compound, symmetry, system, functional, remark, result, experimental value
CaLu2O4, "Pnma, no. 62", -, DFT-r2SCAN, -, average linear thermal expansion coefficient at room temperature 11.3 ppm/K; mean linear CTE at room temperature (full QHA) 11.7 ppm/K; Gruneisen constant at room temperature 1.59; thermal pressure coefficient at room temperature 4.1 MPa/K; ZPE-induced relative change in equilibrium volume 0.71 % of volume; equilibrium volume at room temperature 13.31 Å³/atom, volume 13.29 Å³/atom (diffraction)
GeAsP, P21, -, r2SCAN+rVV10 and r2SCAN, signs depend on the cell's orientation, piezo coefficient d14 4.8 pC/N; piezo coefficient d16 -0.2 pC/N; piezo coefficient d21 0.3 pC/N; piezo coefficient d22 0.0 pC/N; piezo coefficient d23 -3.3 pC/N; piezo coefficient d25 6.0 pC/N, -
Ba3Zn5In2O11, "F-43m, no. 216", -, DFT-r2SCAN, -, electronic contribution to the dielectric constant 4.15; ε_ionic 10.5; refractive index n 2.04; birefringence magnitude 0.000; below-gap reflectance 0.117; electronic dipole polarizability 36.4 Å³ per formula unit, -
tetragonal BiOBr, -, -, r2SCAN+rVV10, -, formation energy -1.3 eV/atom, formation enthalpy -297 kJ/mol
HfPN3, "C2/c, no. 15", for T = 600 K, DFT-r2SCAN, -, percentage ratio of third-order to harmonic forces under classical thermal sampling 17; Γ_4ph as a percentage of Γ_total for heat-carrying phonons 15; coherences' conductivity κC as a percentage of total lattice thermal conductivity 16, -
NaSr2IO6, "P21/c, no. 14", hole carriers, r2SCAN with spin–orbit coupling, "The holes are so heavy that they may hop rather than move in bands, which the calculation assumes", S at carrier concentration 1e+18 cm⁻³ and T = 600 K 852 μV/K; S at carrier concentration 1e+19 cm⁻³ and T = 600 K 654 μV/K; S at carrier concentration 1e+20 cm⁻³ and T = 600 K 455 μV/K; S at carrier concentration 1e+21 cm⁻³ and T = 600 K 258 μV/K, -
PtP2O6F2, "P-3, no. 147", -, r2SCAN+rVV10, -, platinum phonon band centre 204 1/cm; phosphorus phonon band centre 645 1/cm; oxygen phonon band centre 545 1/cm; fluorine phonon band centre 383 1/cm, -
CuCrP2S6, "P21/c, no. 14", -, r2SCAN+rVV10, -, averaged Cu self-IFC 98 N/m; averaged Cr self-IFC 173 N/m; averaged P self-IFC 370 N/m; averaged S self-IFC 167 N/m, -